Simulation summary

Compound; Symmetry; System; Functional; Remark; Result; experiment
Mo2SeTe3; P3m1; As substituting for Se, 1 in 4; rev-vdW-DF2; -; "lattice parameter a 3.488 angstrom; c-axis lattice parameter 13.57 angstrom; doped-site bond distance d_avg, averaged over the 3 nearest neighbours 2.550 angstrom; change in average atomic volume -0.926 %"; -
LaLuCO; #160; neutral Lu vacancy defect, supercell size: 28 atoms, reference: pure elements; PBEsol; -; ΔE_f 5.76 eV; -
TiSn2S3Se3; #156; -; r2SCAN; -; DOS within ~0.4 eV of E_F 0.102 states/eV per atom; -
VW2; #69; -; PBEsol; -; atomic volume 14.8 Å3/atom; -
Mo2Fe; -; slab cut parallel to the (001) plane, approx. thickness: 13 Å, orientation: {110} (parent cubic basis), substitution: W for outermost Mo; PBE; -; E_vac − E_F 5.20 eV; -
monoclinic InGaO3; C2/m; (100) surface, 6.5 Å film; HSE06@PBE; -; E_vac − E_CBM 4.72 eV; -
PdNiBi2; P-3m1; -; PET-OMat-S (machine-learned potential); -; atomic volume 21.4 Å3/atom; -
Ti2CTeSe; Cmcm; -; rev-vdW-DF2; -; ΔE_f -0.59 eV/atom; -
Al2AsBi; #156; (11-20)-oriented surface, film 8.5 angstroms in thickness; HSE06; -; E_vac − E_CBM 3.52 eV; -
ordered In0.5Ga0.5P; #166; (11-20)-oriented surface, film 3.8 angstroms in thickness; LDA; -; calculated bandgap energy 0.00 eV; "bulk In0.5Ga0.5P (phase not stated): band gap = 1.86 eV (lattice-matched to GaAs; varies with ordering)"
Al2PO5; #2; -; SevenNet-l3i5+D3(BJ) (machine-learned potential); -; bulk modulus B_0 110 GPa; -
CoCu2; #164; (11-20)-oriented surface, film 6.2 angstroms in thickness; PW91; -; net magnetization 0.53 μB per atom; -
TaNbCN; #143; neutral Nb vacancy defect (6-fold site), 36 atoms/cell; PBE; -; "average outward relaxation of the first-neighbor shell around the defect 0.086 angstrom; displacement d_max of the most displaced host atom 0.108 angstrom"; -
BP; #187; free-standing 2D crystal, 1-layer slab; r2SCAN; -; E_vac − E_CBM 4.16 eV; -
4H-SiC; P63mc; B substituting for Si (site 1 of 2), 1 in 16; mBJ; -; "calculated largest energy gap near the Fermi level 2.961 eV; calculated electronic gap between occupied and empty levels 0.000 eV"; undoped SiC (4H, P63mc): band gap = 3.2 eV (298 K)
YScN2; #12; (010)-oriented surface, film 5.0 angstroms in thickness; RPBE; -; IP 2.43 eV; -
ordered Hf0.25Zr0.75S2; #6; -; PBEsol; -; "lattice parameter a 6.494 angstrom; lattice constant b 3.743 angstrom; c-axis lattice parameter 9.670 angstrom"; -
TaTe4; #124; (100)-oriented surface, film 13.3 angstroms in thickness; r2SCAN; -; surface formation energy 0.12 J m-2; -
LaZnPO; #129; (001) biaxial strain ε_∥ = -2.4%, ordered-cell indexing; PBE; -; "lattice parameter a 3.948 angstrom; c-axis lattice parameter 9.133 angstrom"; unstrained LaZnPO (tetragonal, isostructural with LaFePO, P4/nmm): a = 4.042, c = 8.906 Å (300 K, powder XRD)
orthorhombic GeS; #62; free-standing 2D crystal, 3 monolayers; HSE06@PBE; -; E_vac − E_CBM 3.31 eV; GeS (Pnma): electron affinity = 4.11 eV (photoemission ionisation energy minus band gap)
hexagonal Na3Sb; #194; (10-10)-oriented surface, film 4.6 angstroms in thickness; PBE; -; IP 2.78 eV; Na3Sb (P63/mmc): ionisation energy = 3.1 eV (film, effective photoemission threshold of photocathode)
wurtzite MgTe; P63mc; (10-10) surface, 16.0 Å film; PBE+D3; -; IP 5.99 eV; -
GaP; -; slab cut parallel to the (110) plane, ~12 Å thick, outermost P replaced by As; PW91; -; IP 4.97 eV; -
Hf3ZrS2Se4Te2; -; free-standing 2D crystal; optB88-vdW; -; IP 5.26 eV; -
B3P2N; #63; free-standing 2D crystal, 2 monolayers; LDA; -; E_vac − E_CBM 4.49 eV; -
claudetite (As2O3); -; -; LDA; doubtful: it includes the strain energy of another functional's geometry; ΔE_f -1.45 eV/atom; formation enthalpy = -156.2 kcal/mol (claudetite, single crystal, 298 K)
LuSi2; #191; (11-20)-oriented surface, film 8.2 angstroms in thickness; PBE; -; "nearest-neighbor distance averaged over all atoms 2.539 angstrom; separation of the film's two opposite outermost atomic planes 6.263 angstrom; minimum interatomic distance 2.322 angstrom"; -
Pb5S3Te2; R-3m; -; PBEsol; doubtful; effective mass of electrons 0.12 mₑ; -
ordered Hf0.5Zr0.5C; #123; -; revPBE; -; DOS within ~0.4 eV of E_F 0.146 states/eV per atom; -
NbMoPd2Si2; Pmn21; (100) surface, 3.7 Å film; PBE; -; surface formation energy 1.94 J m-2; -
ordered Cd0.5Hg0.5S; #29; (100)-oriented surface, film 7.2 angstroms in thickness; r2SCAN; -; calculated bandgap energy 1.67 eV; -
zinc-blende GaSb; F-43m; Ge substituting for Sb, 1 in 16; PBE; -; calculated electronic gap between occupied and empty levels 0.000 eV; -